crystal, space group, method, energy of formation [eV per atom], measured
Ge4TeS3, #2, r2SCAN+rVV10, -0.18, -
HoOF, #166, r2SCAN meta-GGA, -4.28, "formation enthalpy -1220 kJ/mol, or -4.21 eV/atom (powder, 298 K, oxide melt drop solution calorimetry)"
rock-salt ScAs, Fm-3m, r2SCAN+rVV10, -1.61, formation enthalpy -268 kJ/mol (298 K)
Al2Ag3Ba, #63, r2SCAN+rVV10, -0.28, -
RhNiAs, #129, r2SCAN meta-GGA, -0.43, -
Cd2SrO3, #71, HSE06 hybrid DFT, -1.54, -
Ca2Ge7O16, P-4b2, r2SCANh, -2.13, -
Sn2Te5, #166, r2SCAN meta-GGA, -0.12, -
BaCdSbP, I4/mmm, r2SCAN+rVV10, -0.78, -
MnCuZnGa, Pmmm, r2SCAN meta-GGA, -0.15, -
Co2Ge, #62, r2SCAN+rVV10, -0.02, -
GaInP2S8, #16, r2SCAN+rVV10, -0.43, -
Li5Fe3Sb2O10, P1, r2SCAN+U, -1.82, -
Al2SbAs, P-4m2, HSEsol, -0.40, -
Ca(BrO3)2·H2O, P21/c, r2SCAN0, -0.75, -
TaNd3O7, #63, r2SCAN+rVV10, -3.64, -
pseudobrookite-type TiSc2O5, -, HSE06 hybrid DFT, -3.54, -
Fe2La5B6, #166, r2SCAN+rVV10, -0.35, -
Mg3Te2Se, #36, r2SCAN+rVV10, -1.17, -
Zn3Cu2Zr, #191, r2SCAN+rVV10, -0.24, -
HgGa4As4Se, Cm, r2SCAN meta-GGA, -0.41, -
AlInSe3, #169, r2SCAN+rVV10, -0.85, -
V4O7, P-1, HSEsol, -2.72, formation enthalpy -2.5 eV/atom (298 K)
MoHfP, #189, r2SCAN+rVV10, -1.06, -